Calculated properties

We ran GFN1-xTB (tight binding) on V4MoN5 in R-3m (remark: doubtful: it relaxed to a cell whose proportions differ from the given one's by over 8%) and found that its elastic modulus C44 is 59.28 GPa and its Poisson's ratio (Voigt–Reuss–Hill average) is 0.412.
When trigonal In3Ga2AlSb6 in P3m1 is calculated with PET-OMat-S (machine-learned potential), the elastic modulus C44 is 17.95 GPa.
We ran PET-MAD-S 1.6 (machine-learned potential) on tetragonal MoP (molybdenum phosphide) in I41md and found that its elastic modulus C44 is 111.2 GPa, its Poisson's ratio (Voigt–Reuss–Hill average) is 0.259, its polycrystalline longitudinal elastic wave velocity v_l is 6.837 km s⁻¹, its isotropic aggregate V_S is 3.897 km s⁻¹ and its Debye temperature derived from elastic moduli is 529.3 K. As measured, MoP (hexagonal WC-type, P-6m2) has a Debye temperature of 573 K (single crystal, calorimetric, specific heat).
We ran GGA-PBEsol on trigonal ordered Hg0.5Zn0.5S0.75Se0.25 in P3m1 and found that its elastic modulus C44 is 18.83 GPa, its Poisson's ratio (Voigt–Reuss–Hill average) is 0.349, its polycrystalline longitudinal elastic wave velocity v_l is 3.762 km s⁻¹, its isotropic aggregate V_S is 1.810 km s⁻¹ and its Debye temperature derived from elastic moduli is 213.0 K.
We ran PET-OMAD-S (machine-learned potential) on scheelite-type YAsO4 in I41/a and found that its elastic modulus C44 is 57.65 GPa, its Poisson's ratio (Voigt–Reuss–Hill average) is 0.315, its polycrystalline longitudinal elastic wave velocity v_l is 6.594 km s⁻¹, its isotropic aggregate V_S is 3.426 km s⁻¹ and its Debye temperature derived from elastic moduli is 503.3 K.
We ran GFN1-xTB (tight binding) on hexagonal WTiS2Se2 in P-6m2 and found that its elastic modulus C44 is 5.71 GPa and its Poisson's ratio (Voigt–Reuss–Hill average) is 0.330.
We ran PET-OMAD-S (machine-learned potential) on trigonal ordered Mg0.5Cd0.5S in P3m1 and found that its elastic modulus C44 is 14.93 GPa.
When tetragonal YInGa2N4 in I-4 is calculated with PET-OMat-S+D3(BJ) (machine-learned potential), the elastic modulus C44 is 74.73 GPa, the Poisson's ratio (Voigt–Reuss–Hill average) is 0.339, the polycrystalline longitudinal elastic wave velocity v_l is 5.917 km s⁻¹, the isotropic aggregate V_S is 2.917 km s⁻¹ and the Debye temperature derived from elastic moduli is 405.0 K.